Ca-Sc-Ta-Ir compound CaScTaIr$_{2}$ [I$\bar{4}$m2, No. 119], (100) facet, 6.5 Å film; PET-MAD-S 1.6 (machine-learned potential); surface energy γ 1.74 J/m2
Ag$_{2}$CdSiS$_{3}$Se [Cm, No. 8], (010) facet, 3.9 Å film; GGA-PBEsol; computed minimum direct band gap 2.155 eV
cobalt nickel germanide (CoNi$_{5}$Ge$_{2}$) [Pbam, No. 55]; r²SCAN; a 5.012 Å; lattice constant b 10.04 Å; length of lattice vector c 3.518 Å
tetragonal Zn$_{3}$P$_{2}$, Ag$_\text{Zn}$ (site 3 of 3), 1 in 24; HSE; computed largest spacing between adjacent energy levels near the Fermi level 0.915 eV; computed gap between the highest occupied and lowest unoccupied levels 0.000 eV [measured: undoped Zn3P2 (tetragonal, P42/nmc): band gap 1.5 eV (direct)]
Pd4CuIn3 [P4/mmm]; r²SCAN; average DOS within approximately ±0.4 eV of the Fermi level 0.325 states/eV per atom
Y6MnSn2, (10-10) film, about 14 Å thick (on the ordered crystal's own axes), with Pb for the outermost Sn; GGA-PBEsol; average DOS within approximately ±0.2 eV of the Fermi level 0.927 states/eV per atom; largest single-site spin moment (m$_{max}$) 2.483 μ_B
V7Ir [I4/mmm], Mn substituting for V (site 2 of 3), 1 in 28; r²SCAN; average DOS within approximately ±0.4 eV of the Fermi level 0.878 states/eV per atom
Mg-Sc-Pd compound MgSc$_{3}$Pd$_{2}$ [P4/mmm, No. 123], (110) facet, 9.5 Å film; r2SCAN+D3(BJ)-ATM; surface energy γ 1.41 J/m2
Ru-Pt-Cu-Al compound RuPt$_{4}$Cu$_{2}$Al [P4/mmm, No. 123], Ru$_\text{Pt}^{×}$, 32-atom cell, from the pure elements; r2SCAN+SOC (remark: doubtful: it includes the strain energy of another functional's geometry); E$_{form}$ 0.51 eV
Au2Zn3Sn2 [P63/mmc], Cu substituting for Au (11-fold site), 1 in 12; r²SCAN; a 4.466 Å; length of lattice vector c 15.87 Å; average bond length at the dopant site (11 nearest neighbors) 2.702 Å; change in average atomic volume -1.125 %
Sc$_{4}$SbBi$_{3}$ [P2/c, No. 13], (010) facet, 8.3 Å film; r2SCAN+SOC; average DOS within approximately ±0.2 eV of the Fermi level 0.357 states/eV per atom
Hg$_{4}$S$_{2}$SeTe [Pmm2, No. 25], I$_\text{Se}$, 1 in 4; r²SCAN; a 4.397 Å; lattice constant b 8.752 Å; length of lattice vector c 6.221 Å; average bond length at the dopant site (4 nearest neighbors) 3.099 Å; change in average atomic volume 2.785 %
V$_{3}$PO$_{7}$ [R3m, No. 160], (11$\bar{2}$0) facet, 4.0 Å film; HSE; ionisation energy 4.82 eV
lanthanum titanium oxide (La$_{4}$Ti$_{3}$O$_{12}$) [R$\bar{3}$, No. 148], Ag$_\text{Ti}$ (site 2 of 2), 1 in 6; HSE; computed largest spacing between adjacent energy levels near the Fermi level 1.948 eV; computed gap between the highest occupied and lowest unoccupied levels 1.948 eV; total spin moment per cell 1 μ_B; largest single-site spin moment (m$_{max}$) 0.650 μ_B [measured: undoped La4Ti3O12 (R-3): band gap 3.95 eV (powder, diffuse reflectance onset)]
Ag-Cu compound Ag$_{9}$Cu [Pmmm, No. 47], V$_\text{Ag}^{×}$ (site 5 of 5), 40-atom cell; GGA-PBEsol; average DOS within approximately ±0.4 eV of the Fermi level 0.265 states/eV per atom
BaMnAs$_{2}$O$_{8}$ [C2/m, No. 12], V$_\text{O}^{×}$ (site 1 of 3), 36-atom cell; HSE (remark: not the ground state); avg. 1NN radial relaxation around the defect (+ outward, − inward) -0.024 Å; maximum change in position of a host atom 0.316 Å
Sr-Hg-Pb compound Sr$_{4}$HgPb$_{2}$ [R$\bar{3}$m, No. 166], (11$\bar{2}$0) facet, 8.5 Å film; HSE12; EA 2.88 eV
francium potassium iodide (FrKI$_{2}$) [R$\bar{3}$m, No. 166]; PET-MAD-S 1.6 (machine-learned potential); compression modulus 9 GPa
CuTe$_{2}$Se$_{2}$ [P$\bar{1}$, No. 2], H$_\text{i}^{×}$, 30-atom cell; r²SCAN; average DOS within approximately ±0.4 eV of the Fermi level 0.387 states/eV per atom
Cu-Zn-Al compound Cu$_{4}$Zn$_{4}$Al [I4/mmm, No. 139]; r2SCAN+D4 (remark: doubtful: it includes the strain energy of another functional's geometry); formation energy from the elements -0.08 eV/atom
Cr-Ni compound CrNi$_{2}$ [I4/mmm, No. 139], (001) facet, 16.0 Å film; r²SCAN; work function 4.43 eV
NpO2F2 [R-3m], sheet, 3 layers; MS0; EA 7.10 eV
magnesium mercury zinc sulfide (Mg$_{2}$HgZn$_{3}$S$_{6}$) [Cm, No. 8], Sb$_\text{Zn}$ (site 3 of 3), 1 in 9; GGA-PBEsol; total spin moment per cell 0.926 μ_B; largest single-site spin moment (m$_{max}$) 0.280 μ_B
Hf5AgSn3 [P63/mcm]; r²SCAN; a 8.632 Å; length of lattice vector c 5.859 Å
RaI$_{3}$Br [P1, No. 1]; r²SCAN; avg. NN distance (Br) 3.053 Å
Ag-Au-In compound Ag$_{2}$AuIn [Fm$\bar{3}$m, No. 225]; MACE-MPA-0 (machine-learned potential); cell volume per atom 19.0 Å^3/atom
Ga$_{4}$AlN$_{2}$As$_{3}$ [R3m, No. 160], V$_\text{N}^{×}$ (next to 4 Ga), 30-atom cell; vdW-DF; average DOS within approximately ±0.4 eV of the Fermi level 0.188 states/eV per atom
LiTl2TiCl6 [R-3], (10-10) surface, 8.0 Å film; GGA-PBEsol; work function 4.29 eV
Ir$_{4}$SeO$_{7}$ [P1, No. 1], far pair; HSE12s; average DOS within approximately ±0.4 eV of the Fermi level 0.394 states/eV per atom
manganese ruthenium arsenide (MnRu$_{2}$As) [Fm$\bar{3}$m, No. 225], (110) facet, 8.4 Å film; GGA-PBEsol; surface energy γ 1.61 J/m2
rubidium palladium mercury chloride (Rb$_{2}$PdHg$_{2}$Cl$_{8}$) [C2/m, No. 12], Se$_\text{Cl}$ (1-fold site), 1 in 16; GGA-PBEsol; total spin moment per cell 1 μ_B; largest single-site spin moment (m$_{max}$) 0.313 μ_B
Li$_{2}$TlAsS$_{4}$ [I$\bar{4}$2m, No. 121], (100) facet, 16.5 Å film; HSE12+SOC; ionisation energy 6.66 eV